DFT results

compound & space group & case & method & remark & result & measured \\
\hline
A15 Nb$_3$Rh & - & +1% (111) biaxial strain & DFT-r2SCAN & - & average volume per atom 17 Å3/atom & unstrained Nb3Rh (Pm-3n): volume 16.73 Å³/atom (diffraction) \\
rhombohedral Nb$_3$Mo$_3$IrAl & R3, rhombohedral & - & MACE-MPA-0 (machine-learned potential) & - & E$_{form}$ -0.3 eV atom⁻¹ & - \\
tetragonal Hf$_4$RhAu & P4/mmm, tetragonal & - & DFT-HSE06 & - & E$_{form}$ -0.6 eV atom⁻¹ & - \\
Li2SnGeS4 & Cm & - & DFT-r2SCAN & doubtful & harmonic average of the effective mass of holes over crystal directions 0.673 m_0 & - \\
orthorhombic TiTaNbMo$_3$ & Cmm2, orthorhombic & - & vdW-DF3-opt2 & - & average volume per atom 16 Å3/atom & - \\
tetragonal lanthanum oxybromide (LaOBr) & P4/nmm, tetragonal & external pressure of 0.5 GPa & M06-2X & - & computed bandgap energy 7.9 eV & LaOBr (P4/nmm) at ambient pressure: band gap 5.35 eV (powder, diffuse reflectance) \\
monoclinic Na$_2$HfCl$_2$Br$_4$ & C2/m, monoclinic & - & DFT-r2SCAN & doubtful & conduction-band effective mass 1.72 m_0 & - \\
Ta2InC & R3m & - & r²SCAN+rVV10 & - & E$_{form}$ -0.5 eV atom⁻¹ & - \\
monoclinic ZnAl$_2$Se$_3$S & Cm, monoclinic & - & PET-OMat-S (machine-learned potential) & - & G$_{VRH}$ 28.12 GPa; E$_{VRH}$ 70.14 GPa; ω$_{max}$(Γ) of the simulation cell 417.9 cm-1; E$_{mix}$ (ref. ZnAl$_2$Se$_4$ and ZnAl$_2$S$_4$, both P$\bar{4}$2m) 4.790 meV atom⁻¹; Hill-averaged Poisson ratio 0.247; polycrystalline longitudinal sound velocity 4.640 km s⁻¹ & - \\
orthorhombic SnPb$_3$S$_3$Se & Pmmm, orthorhombic & - & optB88-vdW & doubtful: it includes the strain energy of another functional's geometry & E$_{form}$ -0.6 eV atom⁻¹ & - \\
tetragonal Rb$_2$NaNbSe$_4$ & I$\bar{4}$2m, tetragonal & - & DFT-PBEsol & - & low-frequency dielectric constant 9 & - \\
BaLaTe2 & R-3m & +2% biaxial strain in the (0001) plane, other dimensions held & HSEsol+SOC & - & electronic density of states near the Fermi level (within about 0.2 eV) 0.429 states/eV per atom; mean carrier speed at the Fermi energy 6.016 10⁵ m/s; strain energy per atom 8.884 meV atom⁻¹; average in-plane normal stress (+ tensile, − compressive) 1.839 GPa & - \\
monoclinic MgCdSn$_2$O$_6$ & Pm, monoclinic & - & DFT-r2SCAN & - & low-frequency dielectric constant 9 & - \\
tetragonal Zr$_8$Pt$_2$AgAu & I4/mmm, tetragonal & -2.4% (100) biaxial strain & DFT-HSE06 & - & computed bandgap energy 0.0 eV & - \\
cubic MnFeNiGa & F$\bar{4}$3m, cubic & external pressure of 5 GPa & PBEsol+SOC & - & net spin moment 1.0 μB per atom & MnFeNiGa (F-43m) at ambient pressure: saturation moment per atom 0.8625 μB (5 K, SQUID magnetometry) \\
tetragonal PtCu$_4$ & I4/m, tetragonal & - & DFT-r2SCAN & - & average volume per atom 12 Å3/atom & - \\
orthorhombic HfZrCN & Pmn2$_1$, orthorhombic & - & DFT (LDA) & doubtful: it includes the strain energy of another functional's geometry & E$_{form}$ -1.1 eV atom⁻¹ & - \\
Ti2FeH2 & I4/mmm & - & DFT-HSE06 & - & computed bandgap energy 0.0 eV & - \\
triclinic POF & P1, triclinic & - & r²SCAN+D3(BJ) & - & ω$_{max}$(Γ) of the simulation cell 948.0 cm-1 & - \\
rhombohedral In$_2$Ga$_3$P$_3$Bi$_2$ & R3m, rhombohedral & - & PET-MAD-S 1.6 (machine-learned potential) & - & min. optical phonon freq. at Γ (imag. as negative) 24.37 cm-1 & - \\
trigonal AlAg$_2$InO$_4$ & P$\bar{3}$m1, trigonal & - & PET-OMAD-S+D3(BJ) (machine-learned potential) & - & G$_{VRH}$ 35.45 GPa; E$_{VRH}$ 98.39 GPa; elastic stiffness constant C$_{11}$ 205.7 GPa; elastic stiffness constant C$_{12}$ 89.81 GPa; elastic stiffness constant C$_{13}$ 90.52 GPa; elastic stiffness constant C$_{33}$ 419.1 GPa & - \\
K2PtTe2 & Cmc21 & - & DFT (LDA) & doubtful: it includes the strain energy of another functional's geometry & E$_{form}$ -0.8 eV atom⁻¹ & - \\
SiS & Cmc21 & +2% biaxial strain in the (010) plane & DFT (LDA) & doubtful: the cell's symmetry or starting geometry may have kept it from a lower structure & min. optical phonon freq. at Γ (imag. as negative) -50.84 cm-1 & - \\
In4SbPBi2 & I-4 & +3% biaxial strain in the (001) plane, other dimensions held & MACE-MPA-0 (machine-learned potential) & - & strain energy per atom 15.52 meV atom⁻¹; average in-plane normal stress (+ tensile, − compressive) 2.201 GPa & - \\